DFT results

1. NpO2F2 (space group R-3m), +1% uniaxial strain along [11-20]: rVV10 largest spin moment on one atom 0.785 μB, energy relative to the unstrained cell 0.587 meV/atom, uniaxial stress, positive in tension 1.218 GPa
2. barium lutetium ruthenium oxide (Ba2LuRuO6) (space group No. 225), starting from the R-3 structure: rSCAN (remark: not the ground state) largest spin moment on one atom 2.025 μB [observed: ordered moment = 2.43 μB (powder, for Ru, 5 K, elastic neutron scattering)]
3. uranium oxide (U3O8) (space group No. 65), (010) biaxial strain, ε∥ = +2.25%, ε⊥ = 0: MS1 largest spin moment on one atom 0.994 μB, energy relative to the unstrained cell 15.54 meV/atom, mean in-plane stress, positive in tension 7.801 GPa
4. strontium iron tungsten oxide (Sr2FeWO6) (space group No. 225), (001)-layered antiferromagnetic order: HSE12s largest spin moment on one atom 4.149 μB [observed: Sr2FeWO6 (P21/c): ordered moment = 3.86 μB (for Fe, 10 K, neutron powder diffraction)]
5. thallium titanium selenide (TlTiSe2) (space group No. 15): r²SCAN largest spin moment on one atom 0.866 μB
6. rubidium sodium iron bromide (Rb2NaFeBr6) (space group No. 71), parallel magnetic moments: optPBE-vdW largest spin moment on one atom 3.754 μB
7. molybdenum oxide (MoO2) (space group No. 205), shear strain of +2.4% between the [001] and [110] directions: HSE06 largest spin moment on one atom 2.021 μB
8. CsMn4O5F (space group P-4m2): r²SCAN largest spin moment on one atom 4.080 μB
9. CrAsSe (space group No. 29), moments aligned ↑↑↓↓: HLE17 largest spin moment on one atom 3.456 μB
10. thallium iron hydride (TlFeH6) (space group No. 148): MS0 (remark: not the ground state) largest spin moment on one atom 1.063 μB
11. lanthanum nickel tin oxide (La2NiSnO6) (space group No. 123), 4.5 GPa: r²SCAN largest spin moment on one atom 1.670 μB
12. iron indium silicide (Fe2InSi) (space group No. 123), (110)-layered antiferromagnetic order: PBEsol+SOC largest spin moment on one atom 0.001 μB, energy relative to the ferromagnetic start 16.46 meV per Fe atom
13. HoSCl (space group Pmmn), at 2 GPa: SOGGA (remark: doubtful: the cells may be in different spin or electronic states, so their differences needn't come from the stated change) largest spin moment on one atom 3.772 μB
14. MnMg2IBr5 (space group No. 8), (010)-layered antiferromagnetic order: MS0 largest spin moment on one atom 4.528 μB
15. Hf-Cr-Ru-Al compound HfCrRuAl (space group No. 216): rSCAN largest spin moment on one atom 3.247 μB
16. Np2Se5 (space group P42/nmc): HSE06 (remark: doubtful: the k-mesh, or the interpolation on it, may be too coarse) largest spin moment on one atom 3.499 μB